DFT results

AlInGa2P3As (space group Pm) | GFN1-xTB (tight binding) | atomic volume: 23.0 Å3/atom
PbPdCo2O4 (space group P2/m) | DFT-PBEsol | atomic volume: 11.3 Å3/atom
rocksalt titanium nitride | DFT-PBEsol | atomic volume: 9.3 Å3/atom; vs observed: volume = 9.49 Å³/atom (diffraction)
cristobalite-type boron arsenate (space group I-4), -1.5% (110) biaxial strain | DFT-PBEsol | atomic volume: 11.4 Å3/atom; vs observed: unstrained BAsO4 (I-4): volume = 11.26 Å³/atom (diffraction)
WC-type NbN (space group P-6m2) | PBE+D3(BJ)-ATM | atomic volume: 10.7 Å3/atom; vs observed: volume = 10.44 Å³/atom (diffraction)
HGaO2 (space group P213) | DFT-PBE | atomic volume: 7.8 Å3/atom; vs observed: HGaO2 (Pnma): volume = 8.22 Å³/atom (293 K, diffraction)
Fe3Ni3AlSb (space group Amm2), -0.75% (001) biaxial strain | SevenNet-l3i5 (machine-learned potential) | atomic volume: 12.5 Å3/atom
BaSrTi2O6 (BST50) (space group R3m), -1.6% (0001) biaxial strain | DFT-PBE | atomic volume: 12.6 Å3/atom
InGaAl2O6 (space group Cm) | DFT-PBEsol | atomic volume: 11.0 Å3/atom
TiVO4 (space group Cmmm), -1% uniaxial strain along [001] | PET-OMat-S (machine-learned potential) | atomic volume: 10.5 Å3/atom
RbSn2PCl6 (space group P4/mmm), +2.4% (100) biaxial strain | MACE-MPA-0 (machine-learned potential) | atomic volume: 33.8 Å3/atom
Ag2In (space group P63/mmc) | PET-OMat-S (machine-learned potential) | atomic volume: 19.8 Å3/atom
Co2GeSi (space group Pmn21) | DFT (LDA) (remark: doubtful) | atomic volume: 11.8 Å3/atom
zincblende gallium arsenide (space group F-43m), +0.75% (001) biaxial strain | rSCAN | atomic volume: 23.1 Å3/atom; vs observed: unstrained GaAs (F-43m): volume = 22.59 Å³/atom (diffraction)
SnO2 (space group C2221) | RPBE+D3 | atomic volume: 22.3 Å3/atom; vs observed: SnO2 (P42/mnm): volume = 11.92 Å³/atom (diffraction)
Cr5Te8 (space group P-3m1), +2% (0001) biaxial strain | DFT-PBE | atomic volume: 26.1 Å3/atom
PbHf4C3Ge2 (space group R3m), external pressure of 6 GPa | rev-vdW-DF2 | atomic volume: 18.6 Å3/atom
MgCdS2 (space group P3m1), +4.5% strain applied along the [11-20] axis | BLYP | atomic volume: 26.3 Å3/atom
2H-CuAlO2 (space group P63/mmc), -1.2% biaxial strain in the (0001) plane | DFT-r2SCAN | atomic volume: 9.7 Å3/atom; vs observed: unstrained CuAlO2 (P63/mmc): volume = 9.99 Å³/atom (diffraction)
TaV4Mo (space group F-43m) | PET-OMAD-S (machine-learned potential) | atomic volume: 14.2 Å3/atom
Sc3AlN4 (space group P-6m2) | PET-OMAD-S (machine-learned potential) | atomic volume: 12.4 Å3/atom
LaYOsMg (space group F-43m) | DFT-r2SCAN | atomic volume: 23.8 Å3/atom
ZrTiWSi6 (space group P2) | DFT-r2SCAN | atomic volume: 14.6 Å3/atom
BaTiS3 (barium titanium sulfide) (space group Amm2) | DFT (LDA) | atomic volume: 21.1 Å3/atom; vs observed: BaTiS3 (P63/mmc): volume = 22.92 Å³/atom (diffraction)